* Nb4VC5, (110) film, about 9 Å thick ({321} on the underlying cubic axes), with Ta for the outermost Nb: DFT (PBEsol) workfunction 3.8 eV
* Fe6AlGe (space group P-6m2, hexagonal), neutral Fe monovacancy (site 1 of 2), 24-atom simulation cell, with respect to the elemental phases: DFT (PBEsol) formation energy E_f 1.5 eV
* In2GaBSb4 (space group Pm, monoclinic): DFT (PBEsol) DOS near EF (about ±0.4 eV) 0.165 states/eV per atom, E_mix (ref. InBSb2 and InGaSb2, both P3m1) 1.382 meV/atom
* MoRh6Ga (space group P4/mmm, tetragonal): hybrid DFT (HSE06) theoretical bandgap energy 0.0 eV
* (311)-oriented CaF2-type NiSi2 surface, film thickness 14.6 Å: DFT (r2SCAN) avg. NN distance rNN 2.290 Å, distance between the top and bottom atomic planes of the slab 13.61 Å, minimum interatomic distance 2.234 Å
* stannite Cu2HgSnS4, Mg substitutional on Cu, 1 of 8 replaced: hybrid DFT (HSE06) theoretical width of the largest electronic gap close to EF 0.646 eV, theoretical electronic gap between occupied and empty levels 0.000 eV; vs experiment: undoped Cu2HgSnS4 (I-42m): band gap 0.83 eV (powder, UV/Vis/NIR diffuse reflectance)
* Ba2GeBi5 (space group I4mm, tetragonal), neutral Bi monovacancy (5-fold site), 32 atoms/cell: AM05 DOS near EF (about ±0.4 eV) 0.505 states/eV per atom
* Mg4Ga2BiSbN8 (space group Pm, monoclinic): hybrid DFT (HSE06) (remark: doubtful) hole effective mass (harmonic mean over directions) 1.473 m_0
* (10-10)-oriented Y3CBi surface (space group P63/mmc, hexagonal), film thickness 17.5 Å: HSEsol (remark: doubtful: it includes the strain energy of another functional's geometry) γ_surf 0.6 J/m²
* HfPdSi (space group Pnma), neutral Pd-on-Hf antisite, 24-atom cell, from the pure elements: DFT (r2SCAN) formation energy E_f 2.1 eV
* K2NaLiTe2 (space group P-4m2), neutral Li-on-Na antisite, 48-atom cell, from the pure elements: hybrid DFT (HSE06) (remark: doubtful: it includes the strain energy of another functional's geometry) formation energy E_f -0.4 eV
* MgCr2Te4 (space group I41/amd, tetragonal), Ti substitutional on Cr, 1 of 8 replaced: DFT (PBEsol) (remark: doubtful: the moment doesn't fit the electron count, so bands are partly filled on this k-mesh) total spin moment per cell 21.89 μ_B, maximum local spin moment 3.147 μ_B
* HfTi2C (space group Cmmm), (100) surface, 11.4 Å film: DFT (PBEsol) workfunction 4.1 eV
* WSTe, In substitutional on W (6-fold site) in a sheet, 1 of 12 replaced: hybrid DFT (HSE06) (remark: doubtful) valence band maximum below the vacuum level 5.2 eV
* Nb4NiAs (space group P4/mcc, tetragonal), Ta substitutional on Nb, 1 of 16 replaced: DFT (LDA) (remark: doubtful: it includes the strain energy of another functional's geometry) energy of substitution 0.0 eV
* MgAg2Cu (space group I-4m2, tetragonal), neutral H at an interstitial site, 36-atom simulation cell, with respect to the elemental phases: DFT (PBEsol) formation energy E_f 0.4 eV
* PtPd3 (space group I4/mmm, tetragonal): DFT (PBEsol) DOS near EF (about ±0.4 eV) 1.653 states/eV per atom
* (100)-oriented Mo4Cr3 surface (space group I4/mmm, tetragonal), film thickness 7.5 Å: DFT (PBEsol) workfunction 4.2 eV
* (001)-oriented ullmannite-type IrBiTe surface, film thickness 9.8 Å: hybrid DFT (HSE06) electron affinity 4.5 eV
* AgCu5Zn4 (space group P4/mmm, tetragonal), Li substitutional on Ag, 1 of 4 replaced: DFT (r2SCAN) DOS near EF (about ±0.4 eV) 0.256 states/eV per atom
* ordered In0.75Al0.25Sb (space group P-1, triclinic), neutral H at an interstitial site, 32-atom simulation cell, with respect to the elemental phases: DFT (PBEsol) formation energy E_f 0.7 eV
* (11-20)-oriented YPdAs surface (space group P63mc, hexagonal), film thickness 4.3 Å: hybrid DFT (HSE06) (remark: doubtful: this k-mesh is coarse for a metal) electron affinity 3.4 eV
* TiRuRhIn (space group F-43m), (110) surface, 4.4 Å film: DFT (r2SCAN) avg. NN distance rNN 2.451 Å, distance between the top and bottom atomic planes of the slab 3.019 Å, minimum interatomic distance 2.302 Å
* Cu2SnTe3 (space group Cm, monoclinic): DFT (r2SCAN) unit-cell edge length a 7.484 Å, length of lattice vector b 12.98 Å, c lattice constant 4.363 Å, density ρ 6.059 g/cm³, avg. NN distance rNN 2.610 Å, average distance between Sn and its 4 nearest neighbours 2.826 Å; vs experiment: Cu2SnTe3 (tetragonal): density 6.21 g/cm³